Computed values

Task: estimate the DFT (PBEsol) result for Rh2Sn (space group Pnma).
Answer: average volume per atom 15 Å^3/atom
In experiments on Rh2Sn (Pnma), the volume is 15.94 Å³/atom (diffraction).

Q: What does r²SCAN+D4 give for rhombohedral TbBr (space group R-3m) (non-spin-polarized)?
A: The average volume per atom is 31 Å^3/atom.

Q: What does DFT (r2SCAN) give for podlesnoite (BaCa2(CO3)2F2)?
A: The average volume per atom is 13 Å^3/atom.
Experiment gives BaCa2(CO3)2F2 (Cmcm) a volume of 13.27 Å³/atom (diffraction).

Q: What does HSE06+D3 give for trigonal Ge2As2Se5 (space group P-3m1)?
A: The average volume per atom is 21 Å^3/atom.

Task: estimate the DFT (r2SCAN) result for C15 MgCu2.
Answer: average volume per atom 14 Å^3/atom
In the lab, MgCu2 (Fd-3m) shows a volume of 14.42 Å³/atom (diffraction).

Task: estimate the r²SCAN+rVV10 result for orthorhombic Fr3Sb2Cl9 (space group Pnma).
Answer: average volume per atom 33 Å^3/atom

Q: What does r²SCAN+rVV10 give for monoclinic Ba4Cu (space group C2/m)?
A: The average volume per atom is 54 Å^3/atom.

Q: What does r²SCAN+rVV10 give for orthorhombic Ca3MgTe4 (space group Cmmm)?
A: The average volume per atom is 31 Å^3/atom.